{"formula": "La3SbO3", "sg": "Pnma", "xc": "r2SCAN", "volume [Å³/atom]": 22.3, "expt.": "La3SbO3 (C2/m): volume 22.02 Å³/atom (293 K, diffraction)"}